Computed values

Task: estimate the PET-OMat-S (machine-learned potential) result for orthorhombic V$_{3}$Au$_{5}$ [Amm2].
Answer: volume per atom 16.7 Å³/atom

Q: What does PET-MAD-S 1.6 (machine-learned potential) give for monoclinic Sn$_{2}$Ge$_{3}$S$_{2}$Te$_{3}$ [Cm] ([100] axis strained uniaxially by +1%)?
A: The volume per atom is 27.5 Å³/atom.

Q: What does HSEsol give for rhombohedral In$_{2}$Ga$_{3}$SbAs$_{4}$ [R3m]?
A: The volume per atom is 25.6 Å³/atom.

Q: What does SCAN+rVV10 give for monoclinic GaCuO$_{2}$ [C2/m]?
A: The volume per atom is 10.8 Å³/atom.
Measurements on GaCuO2 (R-3m) find a volume of 11.32 Å³/atom (diffraction).

Task: estimate the DFT (LDA) result for monoclinic Ag$_{2}$In$_{2}$SeS$_{3}$ [C2] (biaxial ε$_{∥}$ = +1.5%, (001) plane).
Answer: volume per atom 24.3 Å³/atom

Task: estimate the DFT-HSE06 result for KLa2NbO6 [C2/m].
Answer: volume per atom 15.7 Å³/atom

Task: estimate the DFT-r2SCAN result for orthorhombic NbVMo$_{4}$ [Cmmm].
Answer: volume per atom 15.6 Å³/atom

Q: What does HSEsol give for tetragonal Ta$_{2}$WNi [P4/mmm]?
A: The volume per atom is 15.2 Å³/atom.

Task: estimate the HISS result for tetragonal Ti$_{8}$Fe$_{2}$ZnCd [I4/mmm] ([001] axis strained uniaxially by +0.75%).
Answer: volume per atom 15.6 Å³/atom

Q: What does PET-OMat-S (machine-learned potential) give for tetragonal GeSi$_{5}$ [I$\bar{4}$m2] ([001] axis strained uniaxially by -1.6%)?
A: The volume per atom is 20.7 Å³/atom.

Task: estimate the PET-OMAD-S (machine-learned potential) result for body-centered cubic vanadium.
Answer: volume per atom 12.9 Å³/atom
When it is measured, the volume is 13.88 Å³/atom (diffraction).

Task: estimate the DFT-PBEsol result for orthorhombic NbAu$_{2}$Ga [Cmmm].
Answer: volume per atom 16.8 Å³/atom

Q: What does TM give for tetragonal ordered Mg$_{0.5}$Zn$_{0.5}$Te [P$\bar{4}$m2]?
A: The volume per atom is 30.4 Å³/atom.

Q: What does DFT-r2SCAN give for monoclinic ordered Cd$_{0.75}$Zn$_{0.25}$Se [Cm]?
A: The volume per atom is 27.2 Å³/atom.

Q: What does DFT-r2SCAN give for cubic Ba$_{4}$Pt [Pm$\bar{3}$m]?
A: The volume per atom is 51.8 Å³/atom.

Q: What does WC give for cubic InAs (indium arsenide) [Pa$\bar{3}$]?
A: The volume per atom is 26.1 Å³/atom.
Experiment gives InAs (F-43m) a volume of 27.79 Å³/atom (diffraction).